brannerite-type O6V2Zn (space group C2/m, no. 12), (010) biaxial strain, ε = +3% / DFT-r2SCAN (remark: doubtful) / c: 6.772 angstrom / shortest O–X distance (X in the first shell): 1.672 angstrom; vs measured: O6V2Zn (monoclinic ambient phase, C2/m): a = 9.265, b = 3.524, c = 6.589 Å (300 K, powder XRD, on the paper's own axes)
MoSSe3Te2W2 (space group P1, no. 1), Cm-ordered, unlike-pair fraction 17% / rev-vdW-DF2 / relative energy taking the Cm atomic ordering with 42% unlike-species pairs as zero: -6.878 meV/atom
Fe4MoTa (space group P-3m1, no. 164), (0001) biaxial strain, ε = +2.4% / DFT-r2SCAN / density of states N(E) averaged over approximately E_F ± 0.4 eV: 0.919 states/eV per atom / spin polarization around the Fermi energy: 2.18 % / largest local magnetic moment (spin contribution): 2.470 μB
K2NiO4Pb (space group P2/m, no. 10), magnetic moments reversed on every other (010) plane / DFT-r2SCAN / V/N: 14.0 Å3/atom
SnHg3S4 (space group P-43m) / rSCAN / hole effective mass (harmonic mean over directions): 0.953 m₀
Se2Zr (space group R-3m, no. 166) / HSE06+D3 / bulk modulus K: 26 GPa
Al4In2PSb5 (space group P3m1, no. 156) / r2SCAN+D4 / V/N: 29.4 Å3/atom
Ag2S4SnZn (space group Ama2, no. 40) / DFT-PBEsol (remark: doubtful: the gap is so narrow that the bands may be crossed or inverted) / calculated energy gap: 0.04 eV
Lu4NO3 (space group Pm-3m, no. 221) / DFT-PBEsol / lowest ω_opt(Γ) (< 0 if imaginary): 120.2 1/cm
NiSb4Te7 (space group P-3m1, no. 164), at 6 GPa / r2SCAN+rVV10 / relative change in volume ΔV/V_0: -11.23 %
AsHg2Na2P (space group P-4m2, no. 115) / DFT-HSE06 (remark: doubtful: it includes the strain energy of another functional's geometry) / enthalpy of formation: -0.24 eV atom⁻¹
Co2NiAl (space group P4/mmm) / DFT-r2SCAN (remark: doubtful: it includes the strain energy of another functional's geometry) / enthalpy of formation: -0.25 eV atom⁻¹
GeMn2Pd4Si (space group Amm2, no. 38), magnetic moments reversed on every other (100) plane / DFT-r2SCAN / net magnetic moment μ: 0.01 μB per atom
O4SnTi (space group P212121, no. 19) / SevenNet-0 (machine-learned potential) / V/N: 12.2 Å3/atom
B20 CoSi (space group P213), -1% uniaxial strain along [111] / DFT-PBEsol / strain energy per atom: 1.130 meV/atom / uniaxial stress σ (positive in tension): -3.431 GPa
C10H10F6ClN2P (space group C2/m), +3% shear strain between [100] and [010] / DD-RSH-CAM (remark: doubtful: the differences between the cells may be largely numerical noise or rounding) / calculated smallest valence-to-conduction band gap at the same k-point: 7.621 eV
CrNi3V4 (space group P4/mmm, no. 123) / DFT-PBEsol / density of states N(E) averaged over approximately E_F ± 0.2 eV: 1.468 states/eV per atom
Pt4Ni3Sn (space group I4/mmm), spins ferromagnetic / DFT (LDA) / density of states N(E) averaged over approximately E_F ± 0.4 eV: 1.253 states/eV per atom / spin polarization around the Fermi energy: -26.24 % / largest local magnetic moment (spin contribution): 0.518 μB
C4CrMo2W (space group Imm2, no. 44), Imm2-ordered, unlike-pair fraction 44% / DFT-r2SCAN / enthalpy of formation: -0.09 eV atom⁻¹
CaCr2In4 (space group I4/mmm, no. 139) / DFT-r2SCAN (remark: not the ground state) / V/N: 22.5 Å3/atom
MoReIrGe (space group F-43m), on the lattice of MoMnIrGe / DFT-r2SCAN / density of states N(E) averaged over approximately E_F ± 0.2 eV: 0.929 states/eV per atom / mean Fermi speed: 3.021 10⁵ m/s / Hill shear modulus: 23.40 GPa / polycrystalline Young's modulus (Hill): 68.62 GPa / elastic stiffness c11: 353.2 GPa / elastic stiffness c12: 334.5 GPa
MoS8Sn2Zr (space group C2/m, no. 12), +2.4% strain along [100], no Poisson relaxation / AM05 / density of states N(E) averaged over approximately E_F ± 0.4 eV: 0.476 states/eV per atom
FeMo3 (space group Pm-3n, no. 223) / AM05 (remark: doubtful) / spin polarization around the Fermi energy: 15.69 %
Co7V (space group P-6m2, no. 187) / r2SCAN+rVV10 (remark: doubtful) / density of states N(E) averaged over approximately E_F ± 0.2 eV: 0.782 states/eV per atom / spin polarization around the Fermi energy: -62.03 % / largest local magnetic moment (spin contribution): 1.880 μB